Simulation summary

At the WC level, TaCo (No. 221) (remark: not the ground state) shows a computed bandgap of 0.0 eV. At the PBEsol level, NpNi2 (No. 166) (+1.5% strain applied along the [0001] axis) (remark: doubtful: the result may have an error that comes from the set-up or the analysis) shows a maximum local spin moment of 2.988 Bohr magnetons. According to PET-MAD-S 1.6+D3(BJ) (machine-learned potential), MgBePbSiAs4 (No. 5) has a ΔEf of -0.2 eV per atom. According to PBEsol, NaCl-type scandium antimonide has a mean atomic volume of 24 Å^3/atom. In experiments on ScSb (Fm-3m), the volume is 25.14 Å³/atom (diffraction). At the PET-OMat-S (machine-learned potential) level, CrCo2Ge (Fm-3m) (-1.5% biaxial strain in the (110) plane) shows a mean atomic volume of 12 Å^3/atom. According to r²SCAN+D3(BJ), Eu4PdCuZn2 (P-6m2) (remark: without LO-TO splitting) has a highest phonon wavenumber at q = 0 (without LO–TO splitting) of 220 1/cm. At the r2SCAN level, SrCu2O2 (I41/amd) (+1% biaxial strain in the (100) plane) shows a computed minimum direct band gap of 2.093 eV. In the lab, unstrained SrCu2O2 (tetragonal, I41/amd) shows a band gap of 3.3 eV (direct). At the PBEsol level, beta-tellurium trioxide (-2.4% strain along [0001], no Poisson relaxation) shows a computed bandgap of 1.6 eV. Measurements on unstrained TeO3 (VF3-type rhombohedral (phase I, beta-TeO3), R-3c) find a band gap of 3.25 eV (powder). At the PBEsol level, Ge6SSeTe4 (No. 8) shows a computed bandgap of 0.0 eV. At the HSE12s level, CaAg6Ge2 (No. 123) shows a mean atomic volume of 20 Å^3/atom. At the HSE06 level, FeZn6 (No. 225) (FM spin arrangement) (remark: doubtful: it includes the strain energy of another functional's geometry) shows a ΔEf of 0.1 eV per atom. According to r2SCAN, Pd2CuSn (P4/mmm) has a lowest zone-centre optic mode frequency (negative when imaginary) of 83.39 1/cm. According to PET-MAD-S 1.6 (machine-learned potential), Zr3AlP (No. 63) has a compression modulus of 115 GPa. At the r²SCAN-L level, ScHfAu4Si2 (Amm2) (-0.8% biaxial strain in the (001) plane) shows a computed bandgap of 0.0 eV. At the MACE-MPA-0 (machine-learned potential) level, In3Al3P5Sb (P3m1) (+3% biaxial strain in the (10-10) plane) shows a mean atomic volume of 26 Å^3/atom. According to AK13, ZnInAsSe (No. 160) (remark: doubtful) has an average high-frequency dielectric constant of 7.706 and a directionally averaged long-wavelength refractive index of 2.776. At the MACE-MPA-0 (machine-learned potential) level, CsTaCl3 (P63/mmc) shows an elastic stiffness coefficient c44 of 10.99 GPa, a Voigt-Reuss-Hill Poisson ratio ν_VRH of 0.279, a polycrystalline longitudinal elastic wave velocity vl of 2.465 km s⁻¹, a vt (polycrystal) of 1.365 km s⁻¹ and a θD from the mean sound velocity of 149.4 K. According to mBEEF, Y4ScSb5 (No. 87) has a near-Fermi-level density of states (DOS, window half-width ≈ 0.2 eV) of 0.124 states/eV per atom. According to r²SCAN+rVV10, CaNiO3 (No. 186) (remark: doubtful) has a harmonic average of the effective mass of holes over crystal directions of 1.551 mₑ. At the PET-OMat-S (machine-learned potential) level, Hf2Si5C7 (No. 160) shows a lowest zone-centre optic mode frequency (negative when imaginary) of 26.28 1/cm. According to r²SCAN+D3(BJ), BiSnPS6 (No. 146) (under biaxial strain of +1.5% in the (0001) plane) has a mean atomic volume of 22 Å^3/atom. At the rev-vdW-DF2 level, carbon disulfide (No. 64) (under an applied pressure of 0.5 GPa) (remark: doubtful) shows a conduction-band effective mass of 0.85 mₑ. According to rVV10, VSn3S7Se (No. 156) (under biaxial strain of -2% in the (0001) plane) has a net spin moment of 0.1 μB/atom. According to r2SCAN, Sn9Ge3Si8 (C2) has a ΔEf of 0.1 eV per atom.